First-principles data

CaSc$_{2}$TiO$_{6}$ (Imm2) / r2SCAN (remark: doubtful: it includes the strain energy of another functional's geometry) / energy of formation: -3.5 eV/atom
Cr$_{2}$WMoN$_{4}$ (P3m1), P3m1 configuration, 14% heteroatomic pairs / MACE-MPA-0 (machine-learned potential) / energy of formation: -0.4 eV/atom
Sc2Cd3SnO8 (Cm), +3% uniaxial strain along [001] / r2SCAN / volume: 14 Å³/atom
Ca$_{3}$NdMn$_{4}$O$_{12}$ (Pm) / PBE+U / energy of formation: -2.6 eV/atom
Au$_{2}$WS$_{4}$ (P$\bar{4}$2m), ε = +3% along [110], all other strain components zero / PET-OMat-S+D3(BJ) (machine-learned potential) / energy relative to the unstrained cell: 5.027 meV/atom / uniaxial stress, positive in tension: 2.164 GPa
GeSi$_{3}$O$_{8}$ (C2/m), under biaxial strain of +0.8% in the (001) plane / PBEsol / mean electron mass: 0.41 m_e
wurtzite zinc telluride (P6$_{3}$mc), 6 GPa / HSE06 / calculated smallest direct gap: 2.610 eV; vs observed: ZnTe (P63mc): band gap 2.3 eV (nanostructure, micro-photoluminescence of single nanowires at room temperature)
MnFePtNi$_{5}$ (Immm), ε_[001] = +2%, uniaxial / PBEsol / volume: 12 Å³/atom